Simulation summary

MgAc2O4 in I4/mmm, No. 139, (1 1 0) surface plane by r2SCAN → surface energy γ 1.21 J/m^2
AuBa in Cmcm, No. 63 by r2SCAN → calculated energy band gap 0.00 eV
MoNb4C5 in R-3m, No. 166, (10-17) surface plane by r2SCAN → surface energy γ 1.72 J/m^2
CuDy2KO4 in P2/m, No. 10 by r2SCAN+U → V/N 15.7 Å3/atom
Rh6Ba4O19 in I23, No. 197 by r2SCAN (remark: the magnetic order is undecided) → net magnetization 0.41 μB/atom
ReWTa2 in Cmmm, No. 65, (0 0 1) surface plane by r2SCAN → surface energy γ 3.29 J/m^2
NaSc3S4 in R-3m, (0001) surface by r2SCAN+rVV10 → work function 1.91 eV
Al2MgSc in P4/mmm, No. 123 by r2SCAN → G 66 GPa, modulus of elasticity 153 GPa
Al2La2SrO7 in I4mm, No. 107, temperature: 300, mass of: Sr, mass: 138.9 by Boltzmann equation in r2SCAN, with Sr's mass set to 138.9 → share of κ_lat due to interband phonon tunnelling at 300 K (r2SCAN, Boltzmann equation, mass substitution on one element) 7.43 %, relative weight of four-phonon processes in the scattering of heat-conducting phonons at 300 K after changing the mass of one atomic species (r2SCAN Boltzmann transport) 7.3 %, κ-weighted median phonon MFP at 300 K with mass substitution on one element (Boltzmann transport, r2SCAN meta-GGA) 29.6 nm, lattice thermal conductivity along the a axis at 300 K from the Boltzmann transport equation in r2SCAN with the atomic mass of one element changed 9.47 W m-1 K-1, b-axis lattice thermal conductivity at 300 K (BTE, r2SCAN) with the atomic mass of one element changed 9.47 W m-1 K-1, c-axis lattice thermal conductivity at 300 K from the Boltzmann transport equation in r2SCAN with the atomic mass of one element altered 5.46 W m-1 K-1
ZrSnTe3 in R-3 by AMSET without the carriers' screening of phonons (r2SCAN's bands fitted to HSE06's, with spin-orbit coupling) → Seebeck coefficient calculated with AMSET at 600 K and a hole concentration of 10¹⁹ cm⁻³ 297 uV/K, polar optical phonon scattering rate of holes in the pure crystal at 600 K 89.8 per ps, fraction of hole scattering due to polar phonons in the pure crystal at 600 K 93 %
MnP-type NiSi in Pnma by r2SCAN → r2SCAN electron-phonon resistivity at 300 K in the lowest-resistivity direction 8.89 μΩ-cm, resistivity ratio of the least conductive to the most conductive direction at the r2SCAN level 1.08, r2SCAN electron-phonon resistivity at 77 K in the Ziman approximation 1.02 μΩ-cm, phonon-limited temperature coefficient of resistivity α (r2SCAN, 300 K) 0.392 % per K, Drude momentum relaxation time at T = 300 K calculated with r²SCAN 18.0 fs, Drude plasma frequency calculated with r2SCAN 5.41 eV [observed: plasma energy = 3.8 eV (Drude fit to optical constants)]
α-NF3, (1 0 0) surface plane by r2SCAN+rVV10 → surface energy γ 0.09 J/m^2
Al3W4B4 in Immm, No. 71 by r2SCAN+rVV10 → G 165 GPa, modulus of elasticity 408 GPa
ordered ZnAs0.5P0.5 in Pca2_1, No. 29, temperature: 600, bands: hse06, carriers: electrons, doping: 19 by perturbation theory (r2SCAN) → ε∞ used in AMSET 14.8
tetragonal ZrOS by HSE06 → calculated minimum direct energy gap 1.60 eV, D_calc 5.68 g/cm³, energy relative to competing phases 27 meV atom⁻¹ [observed: ZrOS (cubic, P213): density = 4.87 g/cm³]
Be2CaAs2 in P-3m1, No. 164 by r2SCAN → V/N 17.6 Å3/atom
ZnAlON in R3m by r2SCAN → bulk modulus K 181 GPa
YCaSe2 in P4/mmm, No. 123 by r2SCAN → net magnetization 0.00 μB/atom
AgGa2Si2As5 in C2 by r2SCAN, from the elastic constants → longitudinal sound velocity vl (polycrystalline average) 5.06 km/s, polycrystalline shear wave velocity vs 2.87 km/s, elastic Debye temperature 335 K
Ni3MgO4 in I4/mmm, No. 139 by Boltzmann equation in the hybrid HSE06 → coherence fraction κC/κL at 300 K (HSE06, BTE) 0.99 %, HSE06-BTE average phonon linewidth normalized by frequency at 300 K 1.31 %
Pt7AsS13 in P2/m, No. 10 by r2SCAN → V/N 20.3 Å3/atom
In2HgSe2 in P-6m2, No. 187 by r2SCAN (remark: with spin-orbit coupling) → energy relative to competing phases 54 meV atom⁻¹
rock-salt AlP in Fm-3m, No. 225, spin-orbit: if heavy by r2SCAN with the coupling to phonons → Sommerfeld coefficient γ (r2SCAN, SOC-corrected where applicable) 2.65 mJ/(mol K²)
CaMgMn2O4 in Pc by r2SCAN → net magnetization 0.00 μB/atom